| Formula | Symmetry | Method | Incompressibility [GPa] | expt. |
|---|---|---|---|---|
| In₂CaP₂ | No. 194 | r2SCAN+rVV10 | 62 | - |
| Th2S3-type titanium(III) oxide | - | r2SCAN+U | 209 | bulk modulus 258.3 GPa (powder, synchrotron X-ray diffraction under pressure) |
| Ba16ScGa7Nb8O48 | Fm-3m | r2SCAN meta-GGA | 168 | - |
| V₂TiC₃ | No. 11 | DFT (PBEsol) | 309 | - |
| CuTlSe₄ | No. 14 | r2SCAN+rVV10 | 28 | - |
| Cu₂LiO₃ | No. 59 | r2SCAN meta-GGA | 83 | - |
| RaGeO3 | P212121 | r2SCAN meta-GGA | 53 | - |
| chalcopyrite cadmium silicon phosphide | - | r2SCAN meta-GGA | 83 | bulk modulus 97 GPa (chalcopyrite) |